First-principles data

Calculations on TiCoGa5 [P4/mmm] with r2SCAN yield a density of 7.24 g/cm³, an energy above competing phases of -6 meV/atom, a cohesive energy of 3.69 eV/atom and a states at Fermi level of 0.35 per eV per atom.

Calculations on SrLaGa3 [Cmcm] with r²SCAN+rVV10 yield a density of 5.51 g/cm³, an energy above competing phases of 12 meV/atom, a cohesive energy of 3.73 eV/atom and a states at Fermi level of 0.52 per eV per atom.

Calculations on the (110) surface of Ti4Cd3 [I4/mmm] with PBEsol yield a surface energy of 1.65 J/m2.

With r²SCAN+U, we obtain for Mg3Mn2O7 [Cmc21] a shear modulus of 111 GPa and a Young's modulus of 278 GPa.

Calculations on CaCeV$_2$O$_8$ [I$\bar{4}$m2] with HSE06 yield a net magnetic moment of 0.00 μB/atom.

Calculations on Al$_2$GeTe [I$\bar{4}$2d] with AMSET without the carriers' screening of phonons (r²SCAN's bands fitted to HSE06's, with spin-orbit coupling) yield a mobility of electrons at 600 K by AMSET of 85 cm²/(V s), a peak power factor with electrons at 600 K by AMSET of 31.6 μW/(cm K²), a Seebeck coefficient with 10¹⁹ electrons per cm³ at 600 K by AMSET of -379 μV/K, a peak figure of merit with electrons at 600 K for an assumed lattice of 1.03, a mobility of electrons at 600 K by AMSET along the second-best axis of 93 cm²/(V s) and a rate at which polar phonons scatter electrons in the pure crystal at 600 K of 44.4 per ps.

Calculations on Na$_2$MnO$_3$ [C2/m] with r²SCAN+U yield a formation energy of -1.94 eV/atom.

With r²SCAN+rVV10, we obtain for WF$_6$ (tungsten hexafluoride) [Pnma] a theoretical least direct gap of 5.56 eV.

With r2SCAN, we obtain for the (111) surface plane of SmAuSb$_2$ [P4/nmm] a surface energy of 0.69 J/m2.

Calculations on InSiSe$_3$ [P$\bar{3}$1m] with vdW-DF-cx yield a density of 5.12 g/cm³ and an energy above competing phases of -50 meV/atom.

With r2SCAN, we obtain for the (112) surface plane of ScMn$_2$Ga$_5$ [I4/mmm] a surface energy of 1.23 J/m2.

With PBE0, we obtain for Ba$_3$Sc$_4$O$_9$ [R$\bar{3}$m] a theoretical least direct gap of 6.02 eV, a theoretical band gap with spin-orbit coupling of 5.71 eV, a density of 5.33 g/cm³ and an energy above competing phases of -10 meV/atom.

Calculations on B3 beryllium selenide with r²SCAN+rVV10, averaged at 300 K yield a mean hole mass of 0.55 mₑ.

With r2SCAN, we obtain for MnCoCuGe$_2$ [Pmma] a largest atomic moment of 3.23 μB, a magnetisation of 0.00 T, a size of the spin polarisation at Fermi level of 0.00 % and a lead of parallel spins over the best other order of -53 meV per magnetic atom.

With r²SCAN, for the best-conducting or the mean polarisation, we obtain for Cs$_2$CuCrS$_4$ [Fddd] an energy of the lowest plasmon for the best-conducting or the mean polarisation of 0.64 eV.

Calculations on Pb2ZrTiO6 [I4mm] with HSE06 yield a theoretical band gap of 3.41 eV.

With ensemble Monte Carlo (on r²SCAN's valleys corrected by HSE06), we obtain for ordered Mg$_{0.8}$Zn$_{0.2}$Se [R3m] an electron mobility along the field by Monte Carlo of 380 cm²/(V s) and a mean velocity of electrons over their first 50 nm at 100 kV/cm of 1.94 10⁷ cm/s.

Calculations on Ca$_2$Al$_4$Si$_5$O$_{18}$ [Cccm] with r2SCAN yield a density of 2.45 g/cm³, an energy above competing phases of 23 meV/atom and a cohesive energy of 6.41 eV/atom.

With r2SCAN, we obtain for the (01$\bar{1}$2) surface plane of Al$_6$Ge$_5$ [R$\bar{3}$c] a surface energy of 0.71 J/m2.

With r2SCAN, we obtain for Rb$_6$Si$_{10}$O$_{23}$ [Amm2] a formation energy of -2.83 eV/atom.

With linear response in r²SCAN, we obtain for SrPd [Cmcm] an electron-phonon coupling λ of 0.11.

With HSE06, with r²SCAN's spin-orbit correction, we obtain for Mg3HgTe4 [P-43m] a theoretical band gap in the photodiode of 1.74 eV.

With HSE06 with spin-orbit coupling where it matters, over all directions, we obtain for CaZn$_2$As$_2$ [P$\bar{3}$m1] (carriers: electrons) a mean electron effective mass of 0.20 m_e.

With r2SCAN, we obtain for Fe$_2$MnSi [Fm$\bar{3}$m] a volume of 10.8 Å³/atom. In experiments on Fe2MnSi (Fm-3m), the volume is 10.92 Å³/atom (diffraction).